| formula | symmetry | system | functional | remark | result | expt. |
|---|---|---|---|---|---|---|
| D019 Fe3Sn | P63/mmc | - | r2SCAN | - | electronic density of states near the Fermi level (within about 0.2 eV) 0.542 states/eV per atom; near-EF spin polarization -33.09 %; highest spin moment of any atom 2.713 μB | ordered moment = 2.27 μB (D0_19, for Fe, 77 K) |
| rock-salt AgF | Fm-3m | - | revPBE | doubtful: so small a gap may close between the k-points | calculated band gap 0.02 eV | band gap = 2.8 eV (rocksalt, indirect) |
| GaS | R-3m | -1% uniaxial strain along [1-100] | PBE+D3(BJ) | - | calculated smallest direct gap 1.520 eV | GaS (3-layer polytype, R-3m): band gap = 2.55 eV (film, room-temperature photoluminescence) |
| HfNb3O8 | Pmm2 | - | r2SCAN | doubtful: it includes the strain energy of another functional's geometry | ΔEf -2.91 eV per atom | - |
| KLiTa2O6 (potassium lithium tantalum oxide) | #25 | +0.8% uniaxial strain along [010] | PBE | - | maximum first-shell bond length around tantalum 2.145 Å; mean lateral strain ε_lat -0.192 % | - |
| CoBi2FeO6 (cobalt bismuth iron oxide) | #12 | - | PET-OMat-S (machine-learned potential) | - | K0 118 GPa | - |
| SnPb2SeTe2 | #164 | +2.4% uniaxial strain along [11-20], other dimensions held | SevenNet-0 (machine-learned potential) | - | strain energy per atom 3.959 meV atom⁻¹; uniaxial tensile stress (negative in compression) 1.569 GPa | - |
| LiBiV2O7 (lithium bismuth vanadium oxide) | #5 | - | B3LYP | - | calculated band gap 3.91 eV | - |